Calculated properties

formula, symmetry, method, volume per atom [A^3/atom], observed
Cs2ZnPdCl6, "Fm-3m, #225", DFT-r2SCAN, 25.7, -
BiNi3O6, "R3, #146", r2SCAN+U, 10.7, -
CuVF7, "P-1, #2", r2SCAN+U, 12.6, -
SrCa2SnS4, "R-3m, #166", DFT-r2SCAN, 24.8, -
TlMnS2, "C2/m, #12", DFT-r2SCAN, 25.7, -
Pb3S2I2, "R-3m, #166", rev-vdW-DF2, 32.6, -
Rb2YBiS4, P2/m, HSE06+D3, 26.6, -
KGdPt5Cd2, R-3m, DFT-r2SCAN, 19.9, -
Ra2ScNbO6, Fm-3m, DFT-r2SCAN, 14.5, -
AcCl2F, "P6_3/mmc, #194", optB86b-vdW, 25.6, -
α-MnSO4, -, r2SCAN+U, 12.2, volume = 12.09 Å³/atom (diffraction)
LaNi3Mn4O12, "Im-3, #204", DFT-r2SCAN, 9.8, -